DFT results

* ZrAu<sub>2</sub> in I4/mmm, No. 139: r2SCAN theoretical band gap 0.00 eV
* PbHgSeS in P3m1, No. 156: HSE06+D3 formation energy -0.40 eV/atom
* Ca<sub>2</sub>Mg<sub>7</sub>Hg<sub>2</sub> in Ibam, No. 72: r2SCAN density 3.98 g/cm³, energy above competing phases 58 meV/atom, cohesive energy 1.73 eV/atom, states at Fermi level 0.50 per eV per atom
* Mg<sub>2</sub>PdGa in P6<sub>3</sub>/mmc, No. 194: PBEsol volume 17.7 Å³/atom
* CsCuCdS<sub>2</sub> in C222<sub>1</sub>, No. 20: r2SCAN+rVV10 density 4.76 g/cm³, cohesive energy 3.33 eV/atom
* BiThO<sub>3</sub>(IO<sub>3</sub>) in Pca2<sub>1</sub>, No. 29: HSE06 theoretical least direct gap 3.85 eV
* Zr<sub>5</sub>Ga<sub>3</sub> in I4/mcm, No. 140: PBE density 6.79 g/cm³, energy above competing phases 49 meV/atom, cohesive energy 5.33 eV/atom, states at Fermi level 1.45 per eV per atom
* L21 Ni<sub>2</sub>ZrGa: PBEsol, harmonic lowest optical phonon at Γ (negative if imaginary) by PBEsol 90 cm⁻¹, highest phonon at Γ without the LO shift by PBEsol 225 cm⁻¹, lowest phonon among the waves that double the cell (negative if imaginary) by PBEsol 55 cm⁻¹, most imaginary phonon (negative, or 0 if there is none) by PBEsol 0 cm⁻¹, top of the phonon spectrum by PBEsol 232 cm⁻¹, mean phonon frequency by PBEsol 149 cm⁻¹
* SrCuO<sub>2</sub> in Cmcm, No. 63: r2SCAN, for the best-conducting or the mean polarisation photon energy at which transitions between bands give an ε2 of 1 for the best-conducting or the mean polarisation 3.32 eV, energy of the lowest plasmon for the best-conducting or the mean polarisation 2.81 eV
* Na<sub>3</sub>O(NO<sub>2</sub>) in Amm2, No. 38: G0W0@r2SCAN least direct gap by G0W0 from r2SCAN 2.94 eV, excess of the least direct gap over the band gap by G0W0 from r2SCAN 0.01 eV
* KCuCl<sub>2</sub> in I4/mcm, No. 140: r2SCAN theoretical least direct gap 3.22 eV
* LaTc<sub>2</sub>Ga<sub>2</sub>B in P4/mmm, No. 123: PBEsol density 8.10 g/cm³, states at Fermi level 0.60 per eV per atom
* ZnCN2 in P42/mmc: PBEsol volume 12.8 Å³/atom [measured: ZnCN2 (I-42d): volume 13.16 Å³/atom (293 K, diffraction)]
* AsPO4 in Cc: r2SCAN density 3.59 g/cm³, energy above competing phases 22 meV/atom, cohesive energy 4.79 eV/atom
* lithium magnesium orthosilicate (Li<sub>2</sub>MgSiO<sub>4</sub>) in P2<sub>1</sub>/c, No. 14: DD-r2SCANH theoretical band gap 9.08 eV
* Zr<sub>2</sub>MoRu in Fm-3m, No. 225, wavelength: 633, thickness: 10: r2SCAN, from the optical spectrum plasma energy of the free electrons 7.11 eV
* PSI in P2<sub>1</sub>/c, No. 14: HSE06+D3 theoretical least direct gap 2.84 eV, density 3.92 g/cm³, energy above competing phases -1 meV/atom
* YHgTlPb in P42/mmc: r2SCAN formation energy -0.38 eV/atom
* NaAs<sub>4</sub>O<sub>6</sub>Cl in C2/m, No. 12: r2SCAN+rVV10 magnetic moment 0.00 μB/atom
* Mg<sub>2</sub>SnSb<sub>2</sub> in P-3m1, No. 164: r2SCAN+rVV10 magnetic moment 0.00 μB/atom
* CeSbN in P4/nmm, No. 129: r2SCAN phonon-limited resistivity at 300 K along the best direction in r2SCAN 13.23 μΩ cm, ratio of the highest to the lowest resistivity by direction in r2SCAN 34.17, phonon-limited resistivity at 77 K by Ziman's formula in r2SCAN 3.55 μΩ cm, rise of the phonon-limited resistivity with temperature at 300 K in r2SCAN 0.36 % per K, Drude lifetime of the electrons at 300 K in r2SCAN 14.0 fs, plasma energy in r2SCAN 4.23 eV
* Sr<sub>3</sub>GeS<sub>4</sub> in Cm, No. 8: r2SCAN+rVV10 magnetic moment 0.00 μB/atom
* CaSnSiS<sub>4</sub> in Pnma, No. 62, gap: HSE06, wavelength: 589, thickness: 500: r2SCAN theoretical Kane energy of the transition across the least direct gap 0.08 eV
* nitryl chloride (NO<sub>2</sub>Cl) in P2<sub>1</sub>, No. 4: r2SCAN field gradient Vzz at Cl 45.27 10²¹ V/m², asymmetry η of the gradient at Cl 0.14, quadrupole resonance frequency of ³⁵Cl 44.86 MHz, quadrupole coupling of ³⁵Cl 89.44 MHz